Calculated properties

We ran rev-vdW-DF2 on C (space group P6/mmm, No. 191) and found that its volume is 9.3 Å³/atom. In the lab, C (Fd-3m) shows a volume of 5.67 Å³/atom (diffraction).

We ran vdW-DF2 on Y₃FeAg(010) surface (space group P2₁/m, No. 11) (7.6 Å film) (remark: doubtful: it includes the strain energy of another functional's geometry) and found that its γ_surf is 0.97 J/m2.

When La₄SnSbSe₂ (space group P2/m, No. 10) is calculated with HSE06 hybrid DFT (remark: doubtful), the density of states within about 0.4 eV of the Fermi energy is 0.257 states/eV per atom.

We ran DFT (PBEsol) on VO₂ (space group I4/m, No. 87) and found that its net spin moment is 0.33 μB/atom.

When Co₂AgAl (space group P3m1, No. 156) is calculated with HSE06 hybrid DFT (remark: doubtful: it includes the strain energy of another functional's geometry), the E_form is -0.04 eV/atom.

When a (11-20) film of MgIr2Zn6 (about 7 Å thick ({10-10} on the underlying hexagonal axes), with In for the outermost Zn) is calculated with MS-PBEl, the work function φ is 4.05 eV.

We ran r2SCAN meta-GGA on Mo_Ge in L12 Ni₃Ge (space group Pm3̄m, No. 221) (11.1% Mo) and found that its density of states within about 0.4 eV of the Fermi energy is 0.613 states/eV per atom.

When CsBaIrH₆(110) surface (space group F4̄3m, No. 216) (11.7 Å film) is calculated with DFT (PBEsol), the calculated bandgap is 2.66 eV.

We ran DFT-LDA on CoAgAl₂ (space group I4̄m2, No. 119) and found that its density of states within about 0.2 eV of the Fermi energy is 0.406 states/eV per atom and its mean carrier speed at the Fermi energy is 4.761 10⁵ m/s.

When Arᵢ[0] in Fr₂LiAlF₆ (space group P3̄m1, No. 164) (30-atom cell) is calculated with DD-r²SCANH, the calculated largest gap near EF is 11.54 eV and the calculated E_gap (HOMO-LUMO) is 11.54 eV.

We ran rMS-RPBEl on Fe substituting for Cr (8-fold site) in Mo4Cr3 (space group I4/mmm) (1 in 15) and found that its density of states within about 0.4 eV of the Fermi energy is 0.760 states/eV per atom, its spin polarization near the Fermi level is 3.20 %, its net spin magnetic moment per cell is 2.362 Bohr magnetons and its largest atomic spin magnetic moment is 2.188 Bohr magnetons.

When Ba₄LiAg₃Cu₄As₈ (space group I4̄2m, No. 121) is calculated with DFT (PBEsol), the density of states within about 0.4 eV of the Fermi energy is 0.372 states/eV per atom, the G_VRH is 37.97 GPa, the VRH Young's modulus is 97.05 GPa, the mixing enthalpy with respect to P4/nmm BaAgCuAs₂ and P4/nmm BaLiCuAs₂ is -7.461 meV/atom, the VRH Poisson's ratio is 0.278 and the longitudinal sound speed in the polycrystalline material is 4.191 km s⁻¹.

When InAl₄N₂P₃(112̄0) surface (space group R3m, No. 160) (3.6 Å film) is calculated with HSE06 hybrid DFT, the γ_surf is 0.52 J/m2.

When Ni substituting for Ge in CaGeO3 perovskite (space group Pnma) (1 in 8) is calculated with HSE06 hybrid DFT, the lattice constant a is 5.271 Å, the length of lattice vector b is 7.429 Å, the unit-cell edge length c is 5.248 Å, the mean distance between the dopant and its 6 nearest neighbours is 1.886 Å and the ΔV/V (per-atom volumes) is -0.502 %.

We ran DFT (PBEsol) on Va_Pt[0] in La₃Pt₂NiIn₃ (space group P31m, No. 157) (27-atom cell) and found that its density of states within about 0.4 eV of the Fermi energy is 0.708 states/eV per atom.

When In₂PSb(100) surface (space group C2, No. 5) (17.5 Å film) is calculated with r2SCAN meta-GGA, the γ_surf is 0.56 J/m2.